tetragonal NaIn3P2Te2 in P-4m2, -2% equibiaxial strain in (001) by CHGNet 0.3.0+D3(BJ) (machine-learned potential) => average volume per atom 31 Å^3/atom
tetragonal IrAu2 in I4/mmm by MS2 => average volume per atom 16 Å^3/atom
tetragonal HfCu5Al in P4/mmm by DFT-LDA => average volume per atom 14 Å^3/atom
cubic Cs2RbIrH6 in Fm-3m by r2SCAN meta-GGA => average volume per atom 18 Å^3/atom
rhombohedral Cs2AgI in R3m by MACE-MPA-0 (machine-learned potential) => average volume per atom 59 Å^3/atom
monoclinic ZrO2 in P21/c, -2.4% uniaxial strain along [010] by r2SCAN meta-GGA => average volume per atom 12 Å^3/atom [measured: unstrained ZrO2 (P21/c): volume 11.74 Å³/atom (diffraction)]
rhombohedral HfSn2Te6 in R-3, pressurized to 2 GPa by r²SCAN+D3(BJ)-ATM => average volume per atom 30 Å^3/atom
hexagonal cadmium(II) selenide, uniaxially strained by -2.25% along [11-20] by DFT (PBEsol) => average volume per atom 28 Å^3/atom [measured: unstrained CdSe (P63mc): volume 28.05 Å³/atom (diffraction)]